Calculations on PbGeSi2O8 (C2, No. 5) with HSE06@PBE yield a calculated band gap of 3.7 eV.
Calculations on ordered Ge0.25Si0.75O2 (C2, No. 5) (-1% biaxial strain in the (100) plane) with r2SCAN yield a calculated band gap of 5.7 eV.
Calculations on PbZrN2 (P3m1) (at 4.5 GPa) with r²SCAN+rVV10 yield a calculated band gap of 0.8 eV.
With LDA, we obtain for Hg6ZnS7 (I-4m2) (at 2 GPa) a calculated band gap of 0.0 eV.
Calculations on B2PSb (R3m) with PBEsol+D3 yield a calculated band gap of 0.4 eV.
With HSE06, we obtain for rocksalt GeSe (Fm-3m, No. 225) a calculated band gap of 0.4 eV. As measured, GeSe (Pnma) has a band gap of 1.08 eV (powder, optical reflectance).
Calculations on MgAu2SiS4 (Pmn21, No. 31) with PBE0 yield a calculated band gap of 3.5 eV.
Calculations on GeO2 (C2/m, No. 12) (on the lattice of TiO2) with PBEsol yield a calculated band gap of 0.4 eV. When unstrained GeO2 (amorphous) is measured, the optical gap is 5.63 eV.